Computed values

Crystal	Symmetry	Case	Theory	Volume [Å³ per atom]	observed
β-NbNO	-	+1.5% (010) biaxial strain	DFT (PBEsol)	10.8	unstrained NbNO (P21/c): volume = 10.65 Å³/atom (diffraction)
Cu4Si2S4TeSe	Cm	-	r2SCAN meta-GGA	19.3	-
rhombohedral GaAl3SbAs3	R3m	[1-100] axis strained uniaxially by -2.4%	r2SCAN meta-GGA	24.0	-
tetragonal Sc5Co4Ni	P4/mmm	[100] axis strained uniaxially by +2.4%	DFT (PBEsol)	14.8	-
rhombohedral rhenium triboride	R-3m	-	HSE06 hybrid DFT	9.0	-
As2O3	Fdd2	-	PET-OMat-S (machine-learned potential)	19.9	As2O3 (P21/c): volume = 16.25 Å³/atom (100 K, diffraction)
tetragonal Mg4ZnSn	P4/mmm	-	r2SCAN meta-GGA	24.0	-
AgAuAl2O4	P-6m2	+3% uniaxial strain along [0001]	r²SCAN+D3(BJ)	11.1	-
rhombohedral La2SH4	R-3m	-	r²SCAN+SOC	14.7	-
trigonal HfZrRuN3	P3m1	-	DFT (PBEsol)	10.8	-
tetragonal Pt4SO3	I-42m	-	PET-OMAD-S (machine-learned potential)	13.9	-
cubic CaLaZnIn	F-43m	-	DFT (PBEsol)	26.8	-